Simulation summary

| compound | space group | system | lab value | method | remark | result |
|---|---|---|---|---|---|---|
| FeGaAl | #107 | - | - | rSCAN | doubtful: the gap is so narrow that the bands may be inverted | harmonic mean of the directional hole effective masses 0.242 m₀ |
| Rb2PdH6 | #225 | neutral rubidium self-interstitial (Rb_i), 36-atom simulation cell, with respect to the elemental phases | - | LDA | doubtful: it includes the strain energy of another functional's geometry | ΔE_f 0.08 eV |
| Ru2PtAg | R3m | (11-20) surface, 5.4 Å film | - | PBEsol | - | WF 4.64 eV |
| ScAsO4 | P21/c | - | - | HSE06 | - | median optical transition energy E_med 10.50 eV |
| MgSc2Zr | #123 | hafnium at the zirconium position (HfZr), site fraction 1/8 | - | HSE06 | - | energy of substitution 0.07 eV |
| BaMgLa2O5 | #71 | neutral lanthanum vacancy (VLa), supercell of 45 atoms | - | r2SCAN | - | net spin magnetization integrated over the cell 3 μB; maximum spin magnetic moment on a single atom 0.564 μB |
| NbAu2 | #63 | lithium at the gold position (LiAu), site fraction 1/24 | - | r2SCAN+SOC | doubtful: it includes the strain energy of another functional's geometry | energy of substitution 0.21 eV |
| PdCu8 | #139 | - | - | optB86b-vdW | doubtful: it includes the strain energy of another functional's geometry | E_form -0.04 eV per atom |
| RhSnS | #2 | tellurium at the sulfur position (TeS), site fraction 1/12 | - | PBEsol | - | calculated HOMO-LUMO gap 0.193 eV; calculated maximum gap around the Fermi energy 0.286 eV |
| Hf2CuSi4 | #63 | (001)-oriented surface, 7.3-Å-thick slab | - | HISS | - | mean density of states in a window of roughly ±0.2 eV centred on E_F 0.319 states/eV per atom |
| USiSe | #139 | (100)-oriented surface, 7.7-Å-thick slab | - | r2SCAN | doubtful: it includes the strain energy of another functional's geometry | surface formation energy 1.12 J/m2 |
| Fe5Ga2Si | #139 | aluminum at the silicon position (AlSi), site fraction 1/4 | - | r2SCAN | doubtful: it relaxed to a cell whose proportions differ from the given one's by over 8% | mean density of states in a window of roughly ±0.4 eV centred on E_F 0.666 states/eV per atom; spin polarisation near the Fermi level -47.82 %; net spin magnetization integrated over the cell 47.01 μB; maximum spin magnetic moment on a single atom 2.742 μB |
| MgCuAs | - | (11-20) thin film, thickness ≈ 8 Å, indices referred to the ordered cell, Cd substituted for the outermost Mg | - | PBEsol | - | EA 4.45 eV |
| Na2NiO2 | Cmc21 | neutral Ni vacancy, 30-atom cell | - | HSEsol | - | calculated HOMO-LUMO gap 1.164 eV; net spin magnetization integrated over the cell 2 μB; maximum spin magnetic moment on a single atom 0.807 μB |
| Ni2AgAl3 | #156 | neutral nickel-on-silver antisite defect (NiAg), 24-atom simulation cell, with respect to the elemental phases | - | mBEEF | doubtful: it includes the strain energy of another functional's geometry | ΔE_f -0.07 eV |
| AlIn2Se3 | P1 | sheet, 1 layer | - | HSE06+D3 | - | calculated E_g^dir 2.911 eV |
| indium orthovanadate-V | - | - | - | HSE06 | - | calculated maximum gap around the Fermi energy 3.126 eV; calculated HOMO-LUMO gap 3.126 eV |
| Mg7In | #225 | tin at the indium position (SnIn), site fraction 1/8 | - | BEEF-vdW | doubtful | energy of substitution -0.10 eV |
| PbHfO3 (lead hafnium oxide) | #148 | (11-20)-oriented surface, 11.0-Å-thick slab | bulk PbHfO3 (perovskite, Pbam): band gap = 3.4 eV (optical measurement) | PBEsol | - | calculated E_g^dir 3.296 eV |
| Ti3RhZn2 | #99 | - | - | SCAN+rVV10 | - | mean density of states in a window of roughly ±0.4 eV centred on E_F 0.640 states/eV per atom |
| Cs2KNiF6 | #225 | barium at the cesium position (BaCs), site fraction 1/8 | - | AM05 | doubtful: it includes the strain energy of another functional's geometry | energy of substitution -3.69 eV |
| Zr3TaTe8 | #166 | isolated sheet, 2-layer | - | HSE06+D3(BJ) | - | calculated E_gap 0.00 eV |
| In2AlN3 | P-3m1 | (11-20) surface, 9.4 Å film | - | r2SCAN+D4 | - | WF 4.64 eV |
| Hf2BN | #63 | (100)-oriented surface, 8.3-Å-thick slab | - | mBEEF | doubtful | mean density of states in a window of roughly ±0.2 eV centred on E_F 0.431 states/eV per atom |